Calculated properties

When the Bi_Se defect in Cu4OSe (space group P-43m, No. 215) (substituted fraction x = 1/4) is calculated with GGA-PBEsol, the calculated gap between filled and empty levels is 0.000 eV.
We ran r²SCAN on SnScGeSbSe2S3 (space group P3m1, No. 156) and found that its electron effective mass is 0.67 electron masses.
We ran LDA on SnSb2S2Te2 (space group R-3m, No. 166) and found that its density of states within about 0.2 eV of the Fermi level is 0.143 states/eV per atom.
When a freestanding sheet of GeSSe is calculated with HSE06@PBE, the calculated widest gap near the Fermi level is 0.701 eV and the calculated gap between filled and empty levels is 0.701 eV.
When Li3NbS4 (space group P-43m) is calculated with GGA-PBEsol, the bulk modulus is 12 GPa.
We ran r²SCAN on the (111) surface of alpha-Sn (11.3-Å-thick slab passivated with hydrogen) and found that its electron affinity is 4.39 eV.
When a freestanding sheet of 3R-MoS2 (3 ML) is calculated with LDA (remark: doubtful), the ionization energy is 5.54 eV. Measurements on MoS2 (2H monolayer, P63/mmc) find an ionisation energy of 6.02 eV (monolayer, UPS).
When ordered Mg0.5Zn0.5O (space group P-4m2, No. 115) is calculated with PBEsol+U, the volume is 11.9 Å³ per atom.